DFT results

When orthorhombic MoNb4N5 (molybdenum niobium nitride) in Immm is calculated with PET-MAD-S 1.6 (machine-learned potential), the lowest zone-centre optic mode frequency (negative when imaginary) is -282.2 cm^-1.
We ran GGA-PBEsol on orthorhombic BaPO2I in Cmcm and found that its volume per atom is 22.2 A^3/atom.
When monoclinic ordered Ge0.875Sn0.125 in Cm is calculated with GGA-PBEsol, the volume per atom is 24.2 A^3/atom.
We ran GGA-PBE on trigonal Cd2Hg2S3Se in P3m1 and found that its lowest zone-centre optic mode frequency (negative when imaginary) is 22.21 cm^-1.
We ran PET-OMAD-S (machine-learned potential) on rhombohedral Sc4In3N7 (scandium indium nitride) in R-3m (R-3m atomic arrangement with 14% mixed pairs) and found that its elastic tensor component C44 is 109.2 GPa, its polycrystalline Poisson's ratio ν (Hill average) is 0.233, its longitudinal sound speed in the polycrystalline material is 7.531 km/s, its aggregate shear-wave velocity V_S is 4.444 km/s and its θ_D from the mean sound velocity is 644.9 K.
We ran SevenNet-0 (machine-learned potential) on Na2ThF6 in P-62m and found that its lowest zone-centre optic mode frequency (negative when imaginary) is -55.69 cm^-1.
When trigonal GaBP2 in P3m1 ((0001)-plane biaxial strain: +1%) is calculated with LDA, the volume per atom is 15.6 A^3/atom.
When trigonal MoReP2 (molybdenum rhenium phosphide) in P-3m1 is calculated with GGA-PBE (remark: without LO-TO splitting), the maximum zone-center phonon frequency (no LO-TO splitting) is 440 cm^-1.
When orthorhombic CuInSnO4 (copper indium tin oxide) in Pmc21 is calculated with MACE-MPA-0 (machine-learned potential), the ΔH_f is -1.28 eV atom⁻¹.
We ran SevenNet-l3i5 (machine-learned potential) on B1 ZrN (ε_[001] = -1.6%, uniaxial) and found that its strain energy per atom is 4.332 meV per atom and its tension-positive uniaxial stress is -7.263 GPa.
When cubic BaSrTi2O6 (barium strontium titanium oxide) in Fm-3m is calculated with GGA-PBE, the polycrystalline Poisson's ratio ν (Hill average) is 0.233, the longitudinal sound speed in the polycrystalline material is 7.534 km/s, the aggregate shear-wave velocity V_S is 4.444 km/s and the θ_D from the mean sound velocity is 628.4 K.
When rock-salt HfN in Fm-3m ((111)-plane biaxial strain: +3.6%) is calculated with GGA-PBE, the volume per atom is 12.1 A^3/atom. Measurements on unstrained HfN (Fm-3m) find a volume of 11.53 Å³/atom (diffraction).
When a 2D sheet of Mo2Re2S5Se3 is calculated with GGA-PBE, the average nearest-neighbor distance is 2.424 Å, the separation of the outermost nuclei along the surface normal is 3.552 Å, the unit-cell edge length a is 3.181 Å, the b is 11.36 Å and the mean bond length between the Re site and its 6 nearest neighbours is 2.456 Å.
We ran GFN1-xTB (tight binding) on tetragonal ordered InP0.5As0.5 in P-4m2 ((001)-plane biaxial strain: +1.5%) (remark: without LO-TO splitting) and found that its maximum zone-center phonon frequency (no LO-TO splitting) is 322 cm^-1.
We ran PET-MAD-S 1.6+D3(BJ) (machine-learned potential) on tetragonal BiSrS2F in P4/nmm and found that its volume per atom is 22.6 A^3/atom. Experiment gives it a volume of 22.98 Å³/atom (300 K, diffraction).
We ran GGA-PBEsol on tetragonal Mn-Fe-Co-Ni compound Mn2Fe2CoNi3 in P4mm ((001)-plane biaxial strain: -1.5%) and found that its volume per atom is 10.3 A^3/atom.
When rhombohedral LaSb2FeO6 in R3 (5 GPa) is calculated with GGA-PBEsol, the volume per atom is 13.3 A^3/atom.
When trigonal Te (ε_[1-100] = +1%, uniaxial) is calculated with optB86b-vdW (remark: doubtful: the gap is so narrow that the bands may be crossed or inverted), the calculated band gap is 0.06 eV. Experimentally, unstrained Te (P3121) has a band gap of 0.33 eV (0 K).
We ran GGA-PBEsol on MnAl2B6 in C2/m and found that its net magnetic moment μ is 0.20 μB per atom.
When hcp Co is calculated with MACE-MPA-0 (machine-learned potential) (remark: without LO-TO splitting), the maximum zone-center phonon frequency (no LO-TO splitting) is 246 cm^-1.
When tetragonal TiNbO4 (titanium niobium oxide) in I41/a is calculated with SevenNet-0 (machine-learned potential), the volume per atom is 10.5 A^3/atom.
We ran AM05 on monoclinic W-Nb compound WNb5 in P2/m and found that its D(E) averaged from about 0.2 eV below to about 0.2 eV above E_F is 1.203 states/eV per atom.
When monoclinic SnBr4 (tin bromide) in P21/c is calculated with LDA (remark: doubtful), the hole effective mass (harmonic mean over directions) is 2.178 mₑ.
When TaPtS4 in P2/m is calculated with rev-vdW-DF2, the volume per atom is 19.6 A^3/atom.
We ran GGA-PBEsol on TiMoCN in P3m1 and found that its ΔH_f is -0.66 eV atom⁻¹.
When tetragonal AuCuCl2 (gold copper chloride) in P4/mmm is calculated with GGA-PBE (remark: doubtful), the volume per atom is 26.1 A^3/atom.
When Mg2CuGeO4 in Cm is calculated with rev-vdW-DF2, the volume per atom is 10.4 A^3/atom.
When monoclinic ordered CoGe0.5Si0.5 in P21 is calculated with MACE-MPA-0 (machine-learned potential), the volume per atom is 11.5 A^3/atom.
We ran LDA on trigonal H2CdO2 in P-3m1 (ε_[0001] = -1.5%, uniaxial) and found that its calculated E_g^dir is 1.868 eV.
When trigonal In3Ga3Al2As8 (indium gallium aluminum arsenide) in P3m1 ((0001)-plane biaxial strain: -2.4%) is calculated with PET-OMat-S (machine-learned potential), the volume per atom is 25.0 A^3/atom.
When rhombohedral Nd4Fe10ZnGe3 (neodymium iron zinc germanide) in R-3m is calculated with GGA-PBE, the volume per atom is 16.6 A^3/atom.
When rhombohedral NaBiH6 (sodium bismuth hydride) in R-3 ((0001)-plane biaxial strain: +1.5%) is calculated with GGA-PBE, the ρ_calc is 3.486 g/cm³, the average nearest-neighbor distance is 1.961 Å, the shortest bond length from Bi to its first coordination sphere is 1.913 Å and the maximum first-shell Bi–neighbour separation r_max is 1.913 Å.